Q: What does SevenNet-0 (machine-learned potential) give for NaCa2LaTi4O12 (space group P-42m)?
A: The atomic volume is 12 Å3/atom.

Task: estimate the PBE+rVV10L result for cubic PbTiO3.
Answer: atomic volume 12 Å3/atom
Experimentally, PbTiO3 (P4mm) has a volume of 12.67 Å³/atom (158 K, diffraction).

Q: What does PBE give for ferrite (Fe)?
A: The atomic volume is 11 Å3/atom.
Experimentally, it has a volume of 11.70 Å³/atom (8 K, diffraction).

Q: What does SevenNet-l3i5 (machine-learned potential) give for trigonal Mo7CrN8 (space group P3m1) (biaxially strained by +1.2% in the (0001) plane)?
A: The atomic volume is 10 Å3/atom.

Task: estimate the PBEsol result for rhombohedral ordered In0.5Ga0.25Al0.25As (space group R3m).
Answer: atomic volume 25 Å3/atom

Task: estimate the PBEsol result for Nb4MoN5 (space group R-3m) (at 20 GPa).
Answer: atomic volume 10 Å3/atom

Task: estimate the r2SCAN result for La2ScAlO6 (space group P4/mmm) (at 7.5 GPa).
Answer: atomic volume 12 Å3/atom

Task: estimate the MACE-MPA-0 (machine-learned potential) result for HfTa2MoC4 (space group R3m).
Answer: atomic volume 11 Å3/atom

Q: What does PET-OMAD-S (machine-learned potential) give for orthorhombic FeNiB2 (space group Pmn2_1) (biaxially strained by +1% in the (001) plane)?
A: The atomic volume is 8 Å3/atom.

Task: estimate the r2SCAN result for orthorhombic ordered GeZr0.5Ti0.5O3 (space group Amm2).
Answer: atomic volume 13 Å3/atom

Q: What does PBEsol give for L10 FePd (space group P4/mmm) (at 2.5 gigapascals)?
A: The atomic volume is 13 Å3/atom.

Q: What does SevenNet-0 (machine-learned potential) give for orthorhombic SnS (space group Pnma) (biaxially strained by -2.4% in the (010) plane)?
A: The atomic volume is 25 Å3/atom.
Measurements on unstrained SnS (Pnma) find a volume of 24.19 Å³/atom (diffraction).

Task: estimate the PET-MAD-S 1.6 (machine-learned potential) result for Li2Pd (space group P6/mmm).
Answer: atomic volume 14 Å3/atom
In experiments on it, the volume is 14.09 Å³/atom (diffraction).

Q: What does r2SCAN give for tetragonal AuAg9InSn (space group P4mm) (+1% [001] uniaxial strain)?
A: The atomic volume is 18 Å3/atom.

Task: estimate the WC result for fluorite-type CoSi2 (space group Fm-3m) (-3% uniaxial strain along [111]).
Answer: atomic volume 12 Å3/atom
When unstrained CoSi2 (Fm-3m) is measured, the volume is 12.87 Å³/atom (diffraction).

Q: What does PBE give for monoclinic BaNi2As2 (space group C2/m)?
A: The atomic volume is 20 Å3/atom.

Q: What does WC give for hcp Sr?
A: The atomic volume is 48 Å3/atom.
In the lab, Sr (Fm-3m) shows a volume of 56.32 Å³/atom (diffraction).

Task: estimate the rev-vdW-DF2 result for monoclinic ordered Hf0.5Zr0.5Cl4 (space group P2) (biaxially strained by +3% in the (001) plane).
Answer: atomic volume 28 Å3/atom

Q: What does PBE+D3(BJ) give for NbWS4 (space group P-6m2)?
A: The atomic volume is 18 Å3/atom.

Task: estimate the PET-OMat-S (machine-learned potential) result for cubic RhCo3 (space group Pm-3m).
Answer: atomic volume 12 Å3/atom

Q: What does PBEsol give for trigonal ordered In0.5Ga0.5N (space group P3m1) (P3m1 ordering, 50% unlike pairs)?
A: The atomic volume is 13 Å3/atom.

Task: estimate the PBE result for orthorhombic NaGe2N3 (space group Cmc2_1) (-2.25% [010] uniaxial strain).
Answer: atomic volume 12 Å3/atom

Task: estimate the PBEsol result for TaNO (space group C2/m).
Answer: atomic volume 13 Å3/atom
In experiments on it, the volume is 13.51 Å³/atom (diffraction).

Q: What does MACE-MPA-0 (machine-learned potential) give for HfZrW4 (space group F-43m)?
A: The atomic volume is 19 Å3/atom.

Task: estimate the PET-OMat-S (machine-learned potential) result for BiSb (space group R3m).
Answer: atomic volume 34 Å3/atom

Q: What does PBEsol give for orthorhombic AgCu4NiSn2 (space group Amm2) (biaxially strained by +0.5% in the (100) plane)?
A: The atomic volume is 14 Å3/atom.

Task: estimate the SevenNet-0 (machine-learned potential) result for InAlSb2 (space group P3m1) (+1.2% biaxial strain in the (0001) plane).
Answer: atomic volume 34 Å3/atom

Q: What does PBEsol give for orthorhombic TaCd2 (space group Cmmm)?
A: The atomic volume is 19 Å3/atom.

Task: estimate the PBEsol result for trigonal ordered Cd0.375Zn0.625S (space group P3m1).
Answer: atomic volume 21 Å3/atom

Q: What does r2SCAN+D3(BJ) give for hexagonal AlB5N6 (space group P-62m) (+1.5% [1-100] uniaxial strain)?
A: The atomic volume is 10 Å3/atom.

Q: What does SevenNet-l3i5 (machine-learned potential) give for tetragonal Na3AsS4 (space group P-42_1c)?
A: The atomic volume is 23 Å3/atom.

Task: estimate the PBE result for orthorhombic Li2GeO3 (space group Cmc2_1) (biaxially strained by -0.5% in the (010) plane).
Answer: atomic volume 11 Å3/atom
In the lab, unstrained Li2GeO3 (Cmc21) shows a volume of 10.66 Å³/atom (diffraction).